Calculated properties

formula, symmetry, system, experiment, method, remark, highest zone-center phonon [cm-1]
4H-SiC, P63mc, +1% biaxial strain in the (0001) plane, "unstrained SiC (3-layer polytype, F-43m): highest zone-centre phonon = 795 cm⁻¹ (Raman)", PBE, without LO-TO splitting, 885